Simulation summary

PbFI, atomically thin sheet, +2% uniaxial strain in its plane, at right angles to a shortest lattice vector by N12-SX => calculated band gap 3.2 eV
MnCo2Pb (space group Fm-3m), +0.75% uniaxial strain along [001] by MS-B86bl => density of states within about 0.2 eV of the Fermi level 0.571 states/eV per atom, mean Fermi velocity 4.163 10⁵ m/s, spin polarisation near the Fermi level 3.59 %, largest spin moment on one atom 3.502 μB, energy relative to the unstrained cell 0.238 meV/atom, uniaxial stress, positive in tension 0.850 GPa
triclinic C4H12Br6O4Ta2 (space group #2), -1.5% biaxial strain in the (001) plane by HSE06+D3 => calculated band gap 3.6 eV
monoclinic C6Cl2N2S4 (space group #14) by HSE06+D3(BJ) => calculated smallest direct gap 1.404 eV, hole mass (harmonic mean over directions) 3.207 m_e
triclinic C6H16O4P2 (space group #2), at 2 GPa by optPBE-vdW (remark: doubtful) => hole mass (harmonic mean over directions) 1.390 m_e
trigonal intermetallic BaEuIrZn6 (space group #156) by r2SCAN meta-GGA => bulk modulus 48 GPa
trigonal zirconium tin sulfide ZrSn2S6 (space group #162), P-31m order with 33% unlike pairs by PET-OMat-S+D3(BJ) (machine-learned potential) => elastic constant C44 11.62 GPa, highest zone-centre vibration of the computed cell 357.1 cm⁻¹, energy relative to the P-31m order with 67% unlike pairs -40.97 meV/atom, Poisson's ratio (Hill average) 0.254
monoclinic palladium silicide Pd5Si2 (space group #15) by r2SCAN meta-GGA => density of states within about 0.4 eV of the Fermi level 0.308 states/eV per atom
inverse Heusler Mn2FeGa (space group #216) by PET-OMat-S (machine-learned potential) => formation energy -0.1 eV/atom
triclinic C8H6O4S2W (space group #2) by r²SCAN+D3(BJ) => volume 13 Å³/atom [lab value: volume 13.60 Å³/atom (100 K, diffraction)]
monoclinic francium gold copper sulfide FrAuCu2S2 (space group #12) by BEEF-vdW => formation energy -0.6 eV/atom
BaLaNiAsO6 (space group Cm) by PBEsol+DMFT => largest lasting moment of a d shell in the paramagnet 1.843 μB, largest instantaneous moment of a d shell 1.889 μB
tetragonal strontium palladium tin phosphide SrPd2SnP (space group #107) by HSE06 hybrid DFT => calculated band gap 0.0 eV
rhombohedral scandium indium sulfide Sc2InS (space group #160) by MACE-MPA-0 (machine-learned potential) => elastic constant C44 45.33 GPa, Poisson's ratio (Hill average) 0.265, longitudinal speed of sound in a polycrystal 5.000 km/s, transverse speed of sound in a polycrystal 2.827 km/s, elastic Debye temperature 338.6 K
La2WO6 (space group C2/m) by DFT (PBEsol) => volume 14 Å³/atom [lab value: La2WO6 (Pmn21): volume 15.04 Å³/atom (298 K, diffraction)]
KZnSbBr2Cl4 (space group C2) by HSE06 hybrid DFT => volume 32 Å³/atom
orthorhombic cadmium mercury sulfide Cd3HgS4 (space group #25) by AM05 (remark: doubtful: it includes the strain energy of another functional's geometry) => formation energy -0.5 eV/atom
YPd5Se (space group P4/mmm), +3% uniaxial strain along [001] by r2SCAN meta-GGA => volume 17 Å³/atom
hexagonal nickel oxide Ni3O (space group #182) by DFT (PBEsol) => density 8.034 g/cm³, mean distance to the nearest neighbour 1.930 Å, lattice constant a 4.685 Å, lattice constant c 4.177 Å, mean distance from the O site to its 6 nearest neighbours 1.930 Å
tetragonal intermetallic FeNi9Zn2 (space group #123) by PET-OMat-S (machine-learned potential) => volume 11 Å³/atom
rhombohedral bismuth indium chloride BiInCl6 (space group #148) by DFT (PBEsol) => lowest optical phonon at the zone centre (negative if imaginary) 58.60 cm⁻¹
Mn2CrIr2CuGa2 (space group P-4m2) by v2-sregTM (remark: doubtful) => density of states within about 0.2 eV of the Fermi level 0.533 states/eV per atom, spin polarisation near the Fermi level 36.01 %, largest spin moment on one atom 3.236 μB
rhombohedral intermetallic MoNi3 (space group #166), on the lattice of MoPd3 by r²SCAN+rVV10 => density of states within about 0.2 eV of the Fermi level 1.308 states/eV per atom, mean Fermi velocity 3.040 10⁵ m/s, spin polarisation near the Fermi level -51.86 %, largest spin moment on one atom 0.899 μB
tetragonal Y2SiCrO8 (space group #82) by MGGAC (remark: doubtful) => hole mass (harmonic mean over directions) 4.291 m_e
orthorhombic Al2PAs (space group #31) by DFT (PBEsol) => hole mass (harmonic mean over directions) 0.366 m_e, shear modulus (Hill average) 40.88 GPa, Young's modulus (Hill average) 104.7 GPa, Poisson's ratio (Hill average) 0.280, Vickers hardness (empirical estimate) 6.173 GPa
monoclinic tungsten molybdenum nitride W3Mo2N5 (space group #8), +0.5% biaxial strain in the (001) plane by PET-OMat-S (machine-learned potential) => volume 10 Å³/atom
trigonal In3AlP2Sb2 (space group #156) by PET-OMAD-S (machine-learned potential) => shear modulus (Hill average) 20.71 GPa, Young's modulus (Hill average) 54.93 GPa, elastic constant C11 76.50 GPa, elastic constant C12 40.17 GPa, elastic constant C13 34.10 GPa, elastic constant C33 106.6 GPa
tetragonal niobium silver silicide NbAgSi2 (space group #129) by HSE06 hybrid DFT (remark: without LO-TO splitting) => highest zone-center phonon 391 cm-1
trigonal magnesium zinc mercury arsenide Mg4ZnHgAs4 (space group #156), -1.5% uniaxial strain along [0001] by HSEsol => onset of strong absorption (10 per μm) 1.877 eV, reflectance at 589 nm 41.10 %, refractive index at 589 nm 4.366, extinction coefficient at 589 nm 0.926, refractive index at 193 nm 1.258, extinction coefficient at 193 nm 2.638
NbCoSe2 (space group P-4m2) by rVV10+SOC => density of states within about 0.2 eV of the Fermi level 0.749 states/eV per atom, largest spin moment on one atom 0.653 μB, largest orbital moment on one atom, in size 0.025 μB
rhombohedral hafnium vanadium chromium nitride Hf2VCr2N5 (space group #160) by PBEsol+DMFT => largest lasting moment of a d shell in the paramagnet 1.816 μB, largest instantaneous moment of a d shell 2.377 μB
rhombohedral intermetallic Zr7Cr6 (space group #166) by MACE-MPA-0 (machine-learned potential) => formation energy 0.2 eV/atom